[r2SCAN] VFeIrNi (P-1) (remark: doubtful): a = 3.650 Å, cell length b = 3.654 Å, unit cell dimension c = 3.723 Å, crystal density = 11.96 g/cm^3, mean nearest-neighbour distance = 2.582 Å, average distance from V to its 12 nearest neighbors = 2.599 Å
[r2SCAN] tetragonal BaTiO3: a = 3.972 Å, unit cell dimension c = 4.113 Å, crystal density = 5.967 g/cm^3, mean nearest-neighbour distance = 2.085 Å; vs experimental value: a = 3.99, c = 4.03 Å (tetragonal perovskite), density 6.08 g/cm³ (tetragonal, 293 K)
[r2SCAN] wurtsalt ZnZrN2 (P3m1), +3% biaxial strain in the (0001) plane: a = 3.379 Å, unit cell dimension c = 5.201 Å, crystal density = 5.960 g/cm^3, mean nearest-neighbour distance = 2.059 Å, shortest center-to-vertex distance in the Zr coordination polyhedron = 2.160 Å, maximum first-shell Zr–neighbour separation r_max = 2.370 Å
[r2SCAN] Mg4SeTe3 (R3m), -2.4% biaxial strain in the (0001) plane: a = 4.370 Å, unit cell dimension c = 44.78 Å, crystal density = 3.760 g/cm^3, mean nearest-neighbour distance = 2.687 Å, shortest center-to-vertex distance in the Te coordination polyhedron = 2.743 Å, maximum first-shell Te–neighbour separation r_max = 2.788 Å
[r2SCAN] rhombohedral Bi, +0.8% biaxial strain parallel to (11-20): a = 4.556 Å, unit cell dimension c = 12.46 Å, crystal density = 9.357 g/cm^3, mean nearest-neighbour distance = 3.073 Å, shortest center-to-vertex distance in the Bi coordination polyhedron = 3.073 Å, maximum first-shell Bi–neighbour separation r_max = 3.680 Å; vs experimental value: unstrained Bi (R-3m): a = 4.56, c = 11.87 Å (single crystal); unstrained Bi (native bismuth, R-3m): density 9.8 g/cm³
[r2SCAN+D3(BJ)] HfSn2O6 (R-3), at 2 GPa: a = 5.547 Å, unit cell dimension c = 13.11 Å, crystal density = 7.299 g/cm^3, mean nearest-neighbour distance = 2.083 Å, average of the 3 shortest interatomic distances from the O site = 2.089 Å
[r2SCAN] AgCuIn2S2Te2 (C2): a = 8.400 Å, cell length b = 12.01 Å, unit cell dimension c = 5.999 Å, crystal density = 5.502 g/cm^3, mean nearest-neighbour distance = 2.479 Å, conventional-cell β = 134.0 °
[r2SCAN] AgPS (Pnma): a = 11.99 Å, cell length b = 3.542 Å, unit cell dimension c = 5.876 Å, crystal density = 4.548 g/cm^3, mean nearest-neighbour distance = 2.185 Å, shortest center-to-vertex distance in the P coordination polyhedron = 2.073 Å
[r2SCAN] Ca3CoC4 (C2/m): a = 15.19 Å, cell length b = 3.587 Å, unit cell dimension c = 4.614 Å, crystal density = 3.088 g/cm^3, mean nearest-neighbour distance = 1.835 Å, conventional-cell β = 103.6 °
[r2SCAN] half-Heusler LiZnAs (F-43m): a = 5.906 Å, crystal density = 4.747 g/cm^3, mean nearest-neighbour distance = 2.557 Å, average distance from Zn to its 4 nearest neighbors = 2.557 Å; vs experimental value: a = 5.91 Å (C1), density 4.58 g/cm³ (zincblende)
[PBEsol] GaBNP (P3m1): a = 3.179 Å, unit cell dimension c = 5.350 Å, crystal density = 4.452 g/cm^3, mean nearest-neighbour distance = 1.773 Å, shortest center-to-vertex distance in the N coordination polyhedron = 1.577 Å, maximum first-shell N–neighbour separation r_max = 1.577 Å
[HSE06] BaCN2 (R-3m), -1% biaxial strain parallel to (0001): a = 4.254 Å, unit cell dimension c = 15.44 Å, crystal density = 3.650 g/cm^3, mean nearest-neighbour distance = 1.622 Å, shortest center-to-vertex distance in the C coordination polyhedron = 1.229 Å, maximum first-shell C–neighbour separation r_max = 1.229 Å; vs experimental value: unstrained BaCN2 (orthorhombic, Pn21a or Pnma): density 3.11 g/cm³ (single crystal, X-ray density, X-ray diffraction)
[HSE06] LuAlNb2O8 (Cm): a = 12.72 Å, cell length b = 3.855 Å, unit cell dimension c = 6.790 Å, crystal density = 5.372 g/cm^3, mean nearest-neighbour distance = 1.904 Å, conventional-cell β = 106.7 °
[r2SCAN] Sr2GeO4 (P21/m), at 6 GPa: a = 5.541 Å, cell length b = 5.604 Å, unit cell dimension c = 6.928 Å, crystal density = 5.133 g/cm^3, mean nearest-neighbour distance = 1.943 Å, shortest center-to-vertex distance in the O coordination polyhedron = 1.740 Å
[r2SCAN] orthorhombic NiSi (Pnma), +2.25% axial strain in the [010] direction: a = 5.051 Å, cell length b = 3.442 Å, unit cell dimension c = 5.498 Å, crystal density = 6.031 g/cm^3, mean nearest-neighbour distance = 2.264 Å, shortest center-to-vertex distance in the Ni coordination polyhedron = 2.264 Å; vs experimental value: NiSi (Pnma): a = 5.173, b = 3.338, c = 5.605 Å (diffraction, on the paper's own axes); unstrained NiSi (Pnma): density 5.92 g/cm³
[r2SCAN] La2AuAg3 (Pmm2), at 4 GPa: a = 3.537 Å, cell length b = 4.754 Å, unit cell dimension c = 8.240 Å, crystal density = 9.568 g/cm^3, mean nearest-neighbour distance = 2.898 Å, shortest center-to-vertex distance in the La coordination polyhedron = 3.218 Å
[r2SCAN] EuGe2-type BaSi2, +1.5% biaxial strain parallel to (0001): a = 4.117 Å, unit cell dimension c = 5.321 Å, crystal density = 4.113 g/cm^3, mean nearest-neighbour distance = 2.755 Å, shortest center-to-vertex distance in the Ba coordination polyhedron = 3.325 Å, maximum first-shell Ba–neighbour separation r_max = 3.325 Å; vs experimental value: BaSi2 (high-pressure form, EuGe2 type, P-3m1): density 4.26 g/cm³; unstrained BaSi2 (P-3m1): a = 4.047, c = 5.33 Å (diffraction)
[r2SCAN] ilmenite-type LiNbO3 (R-3): a = 5.209 Å, unit cell dimension c = 14.22 Å, crystal density = 4.408 g/cm^3, mean nearest-neighbour distance = 1.936 Å, shortest center-to-vertex distance in the Li coordination polyhedron = 2.143 Å, maximum first-shell Li–neighbour separation r_max = 2.249 Å; vs experimental value: a = 5.212, c = 14.356 Å (diffraction); LiNbO3 (trigonal, R3c): density 4.64 g/cm³ (X-ray density)
[r2SCAN] MgZn5S3Te3 (P3m1): a = 4.093 Å, unit cell dimension c = 20.34 Å, crystal density = 4.672 g/cm^3, mean nearest-neighbour distance = 2.446 Å
[r2SCAN] Ir2Ni (P-3m1): a = 2.680 Å, unit cell dimension c = 6.359 Å, crystal density = 18.61 g/cm^3, mean nearest-neighbour distance = 2.578 Å, average distance from Ir to its 12 nearest neighbors = 2.664 Å
[r2SCAN] RhSn2 (I4/mcm), +2% biaxial strain parallel to (110): a = 6.449 Å, unit cell dimension c = 5.823 Å, crystal density = 9.339 g/cm^3, mean nearest-neighbour distance = 2.810 Å, shortest center-to-vertex distance in the Rh coordination polyhedron = 2.793 Å, maximum first-shell Rh–neighbour separation r_max = 2.912 Å; vs experimental value: unstrained RhSn2 (C16, I4/mcm): a = 6.4, c = 5.64 Å (above 500 C form); unstrained RhSn2 (CoGe2 type): density 9.39 g/cm³ (low-temperature form)
[r2SCAN] Ni6AlSi (P4/mmm): a = 3.497 Å, unit cell dimension c = 6.986 Å, crystal density = 7.917 g/cm^3, mean nearest-neighbour distance = 2.446 Å
[r2SCAN] BeZnTe2 (P3m1), -1.5% biaxial strain parallel to (0001): a = 4.087 Å, unit cell dimension c = 6.911 Å, crystal density = 5.474 g/cm^3, mean nearest-neighbour distance = 2.494 Å, shortest center-to-vertex distance in the Te coordination polyhedron = 2.453 Å, maximum first-shell Te–neighbour separation r_max = 2.626 Å
[r2SCAN] TiCo2Ga (I4/mmm): a = 4.098 Å, unit cell dimension c = 5.784 Å, crystal density = 8.050 g/cm^3, mean nearest-neighbour distance = 2.508 Å, average distance from Ti to its 8 nearest neighbors = 2.508 Å
[r2SCAN] wurtzite CdS (P63mc), +2% axial strain in the [0001] direction: a = 4.141 Å, unit cell dimension c = 6.909 Å, crystal density = 4.677 g/cm^3, mean nearest-neighbour distance = 2.551 Å, shortest center-to-vertex distance in the S coordination polyhedron = 2.551 Å, maximum first-shell S–neighbour separation r_max = 2.563 Å; vs experimental value: unstrained CdS (hexagonal, P63mc): density 4.82 g/cm³ (298 K); unstrained CdS (wurtzite, P63mc): a = 4.14, c = 6.75 Å
[PBEsol] PtPdSn4 (P4/mmm): a = 4.557 Å, unit cell dimension c = 6.475 Å, crystal density = 9.588 g/cm^3, mean nearest-neighbour distance = 2.794 Å
[r2SCAN] Cd4S3Se (P-4m2): a = 4.204 Å, unit cell dimension c = 11.87 Å, crystal density = 4.948 g/cm^3, mean nearest-neighbour distance = 2.562 Å
[r2SCAN] Co4P4SeS3 (R3): a = 7.724 Å, unit cell dimension c = 9.412 Å, crystal density = 5.479 g/cm^3, mean nearest-neighbour distance = 2.199 Å, shortest center-to-vertex distance in the Co coordination polyhedron = 2.216 Å, maximum first-shell Co–neighbour separation r_max = 2.329 Å
[PBEsol] Pb2HfZrO6 (P1), at 3 GPa: a = 4.110 Å, cell length b = 5.779 Å, unit cell dimension c = 5.835 Å, crystal density = 9.345 g/cm^3, mean nearest-neighbour distance = 2.115 Å, shortest center-to-vertex distance in the Zr coordination polyhedron = 2.002 Å
[r2SCAN] La2Rh (R-3m), -1.6% biaxial strain parallel to (0001): a = 4.179 Å, unit cell dimension c = 19.10 Å, crystal density = 6.566 g/cm^3, mean nearest-neighbour distance = 2.861 Å, shortest center-to-vertex distance in the Rh coordination polyhedron = 2.861 Å, maximum first-shell Rh–neighbour separation r_max = 2.861 Å
[PBEsol] MgHg2Se2Te (Imm2): a = 4.409 Å, cell length b = 13.16 Å, unit cell dimension c = 6.189 Å, crystal density = 6.574 g/cm^3, mean nearest-neighbour distance = 2.636 Å
[r2SCAN] CoPtSi4 (R-3m): a = 3.873 Å, unit cell dimension c = 19.57 Å, crystal density = 7.180 g/cm^3, mean nearest-neighbour distance = 2.318 Å